gallium phosphide (GaP) (space group R-3m, No. 166), +0.5% biaxial strain in the (11-20) plane by PBE+D4 => V/N 20 A^3/atom [measured: unstrained GaP (F-43m): volume 20.24 Å³/atom (diffraction)]